First-principles data

Calculations on AgB3O5 (Pna21) with r2SCANh yield a calculated minimum direct band gap of 3.77 eV, a calculated Eg (with SOC) of 3.63 eV, a theoretical density of 4.41 g cm⁻³ and an energy relative to competing phases of 6 meV atom⁻¹. Calculations on Al5As3S3 (Cm) with HSE06+D3 yield a calculated minimum direct band gap of 2.34 eV, a calculated Eg (with SOC) of 2.33 eV, a theoretical density of 3.21 g cm⁻³ and an energy relative to competing phases of 64 meV atom⁻¹. With HSE06 hybrid DFT, we obtain for ZnMnSn2O6 (R3, No. 146) a calculated minimum direct band gap of 2.19 eV, a theoretical density of 6.42 g cm⁻³ and an energy relative to competing phases of 37 meV atom⁻¹. Calculations on Cu2ZnSnS4 (Pmn21, No. 31) with r2SCAN+rVV10 yield a calculated minimum direct band gap of 0.40 eV. Calculations on K2Nb3F9 (C2/m, No. 12) with HSE06 hybrid DFT yield a calculated minimum direct band gap of 2.23 eV. With HSE06 hybrid DFT, we obtain for ScIn3S6 (I41/amd, No. 141) a calculated minimum direct band gap of 1.88 eV, a calculated Eg (with SOC) of 1.80 eV, a theoretical density of 4.08 g cm⁻³ and an energy relative to competing phases of 20 meV atom⁻¹. With HSE06 hybrid DFT, we obtain for K2Ti4O9 (C2/m) a calculated minimum direct band gap of 4.98 eV, a theoretical density of 3.43 g cm⁻³ and an energy relative to competing phases of -1 meV atom⁻¹. In experiments on it, the band gap is 3.54 eV (optical absorption edge). Calculations on Ga2SiS (P-4m2, No. 115) with r2SCAN meta-GGA yield a calculated minimum direct band gap of 0.70 eV. Calculations on NaNbN2 (R-3m, No. 166) with r2SCANh yield a calculated minimum direct band gap of 2.19 eV, a calculated Eg (with SOC) of 1.90 eV, a theoretical density of 5.05 g cm⁻³ and an energy relative to competing phases of 14 meV atom⁻¹. With HSE06 hybrid DFT, we obtain for GdInO3 (P63cm, No. 185) a calculated minimum direct band gap of 3.71 eV, a theoretical density of 7.39 g cm⁻³ and an energy relative to competing phases of -9 meV atom⁻¹. Calculations on CuIn3Sb2Te2 (P-4m2, No. 115) with r2SCANh yield a calculated minimum direct band gap of 0.58 eV, a theoretical density of 5.78 g cm⁻³ and an energy relative to competing phases of 10 meV atom⁻¹. Calculations on MgZr(BO3)2 (R-3, No. 148) with HSE06 hybrid DFT yield a calculated minimum direct band gap of 6.17 eV. Calculations on Rb4BeP2 (R-3m, No. 166) with HSE06 hybrid DFT yield a calculated minimum direct band gap of 1.84 eV. With HSE06 hybrid DFT, we obtain for Au2O3 (Fdd2, No. 43) a calculated minimum direct band gap of 2.81 eV. With HSE06 hybrid DFT, we obtain for Ca2LuNbO6 (P21/c) a calculated minimum direct band gap of 5.01 eV and a calculated Eg (with SOC) of 4.98 eV. With HSE06 hybrid DFT, we obtain for ordered Mg0.75Hg0.25O (Pmn21, No. 31) a calculated minimum direct band gap of 2.72 eV, a calculated Eg (with SOC) of 2.57 eV, a theoretical density of 5.37 g cm⁻³ and an energy relative to competing phases of 109 meV atom⁻¹.